Measurements on GaSb (F-43m) find a band gap of 0.67 eV (zincblende, 300 K). According to QSGW, gallium(III) antimonide-I has a smallest direct gap from quasiparticle self-consistent GW of 1.01 eV.
At the QSGW level, Bi2Sr3BaO (space group I4mm) shows a smallest direct gap from quasiparticle self-consistent GW of 1.96 eV.
At the QSGW level, monocalcium silicate (CaSiO3) (space group P2_1/c) shows a smallest direct gap from quasiparticle self-consistent GW of 9.49 eV.
Experiment gives HfO2 (monoclinic, P21/c) a smallest direct gap of 5.61 eV (powder, 300 K, diffuse reflectance). According to QSGW, cotunnite hafnium(IV) oxide has a smallest direct gap from quasiparticle self-consistent GW of 6.44 eV.
At the QSGW level, ditin trioxide (Sn2O3) (space group R-3) shows a smallest direct gap from quasiparticle self-consistent GW of 4.94 eV.
Measurements on SnSe (Pnma) find a smallest direct gap of 1.3 eV. At the QSGW level, beta-stannous selenide shows a smallest direct gap from quasiparticle self-consistent GW of 0.98 eV.
At the QSGW level, IrAsSe (space group P2_13) shows a smallest direct gap from quasiparticle self-consistent GW of 2.62 eV.
At the QSGW level, MgHg2Se3 (space group Imm2) shows a smallest direct gap from quasiparticle self-consistent GW of 1.49 eV.
At the QSGW level, ordered In0.2Al0.8Sb (space group Imm2) shows a smallest direct gap from quasiparticle self-consistent GW of 2.11 eV.
As measured, OsSi (P213) has a band gap of 0.34 eV (cubic). According to QSGW, FeSi-type OsSi (space group P213) has a smallest direct gap from quasiparticle self-consistent GW of 0.83 eV.
In experiments on BiTeCl (P63mc), the band gap is 0.7 eV (polar hexagonal layered, optical spectroscopy). According to QSGW, bismuth tellurium chloride (BiTeCl) (space group P6_3mc) has a smallest direct gap from quasiparticle self-consistent GW of 2.19 eV.
According to QSGW, Sn2Ca3O7 (space group Cmc2_1) has a smallest direct gap from quasiparticle self-consistent GW of 6.39 eV.
According to QSGW, Bi2SnAl4Te (space group I-42m) has a smallest direct gap from quasiparticle self-consistent GW of 1.37 eV.
According to QSGW, BiYTe3 (space group R3m) has a smallest direct gap from quasiparticle self-consistent GW of 1.50 eV.
Experiment gives SbSiTe3 (R-3) a band gap of 0.6 eV (powder, optical absorption edge). At the QSGW level, SbSiTe3 (space group R-3) shows a smallest direct gap from quasiparticle self-consistent GW of 0.84 eV.
According to QSGW, Al2Mg2Se5 (space group P-3m1) has a smallest direct gap from quasiparticle self-consistent GW of 3.20 eV.
At the QSGW level, schiavinatoite (NbBO4) shows a smallest direct gap from quasiparticle self-consistent GW of 5.46 eV.
Experiment gives GaP (F-43m) a smallest direct gap of 2.9 eV (sphalerite). According to QSGW, zinc-blende gallium monophosphide (space group F-43m) has a smallest direct gap from quasiparticle self-consistent GW of 3.07 eV.
At the QSGW level, niobium oxide phosphate (NbO(PO4)) (space group P4/nmm) shows a smallest direct gap from quasiparticle self-consistent GW of 7.52 eV.
At the QSGW level, MgAs2O6 (space group P-31m) shows a smallest direct gap from quasiparticle self-consistent GW of 7.71 eV.
As measured, InSb (sphalerite, F-43m) has a band gap of 0.18 eV (at Γ). According to QSGW, wurtzite indium monoantimonide (space group P6_3mc) has a smallest direct gap from quasiparticle self-consistent GW of 0.43 eV.
According to QSGW, CdGeN2 (space group Pna21) has a smallest direct gap from quasiparticle self-consistent GW of 3.09 eV.
At the QSGW level, Ag2HgSiTe3Se (space group Cm) shows a smallest direct gap from quasiparticle self-consistent GW of 1.28 eV.
In the lab, LiVO3 (C2/c) shows a band gap of 3.1 eV (powder, 295 K, diffuse reflectance). According to QSGW, clinopyroxene-type lithium metavanadate has a smallest direct gap from quasiparticle self-consistent GW of 6.68 eV.
At the QSGW level, Cd4TeSe3 (space group Pmm2) shows a smallest direct gap from quasiparticle self-consistent GW of 1.89 eV.
According to QSGW, Li2NaSb (space group Fm-3m) has a smallest direct gap from quasiparticle self-consistent GW of 3.17 eV.
According to QSGW, wurtsalt ZrZnN2 has a smallest direct gap from quasiparticle self-consistent GW of 4.41 eV.